First-principles data

GGA-PBE predicts that wurtzite ZnO has a mean atomic volume of 12.2 Å^3/atom. Measurements on ZnO (P63mc) find a volume of 11.90 Å³/atom (293 K, diffraction).

GGA-PBEsol predicts that OsB2 [P63/mmc] has a theoretical density of 13.04 g cm⁻³, a ⟨d_NN⟩ of 1.974 Å, an a-axis lattice constant of 2.921 Å, a c of 7.301 Å and a mean distance d_avg of the 8 nearest atoms from the Os site of 2.215 Å. In experiments on it, a = 2.916, c = 7.376 Å (powder X-ray diffraction). In experiments on OsB2 (orthorhombic, Pmmn), the density is 12.83 g/cm³ (theoretical density from lattice).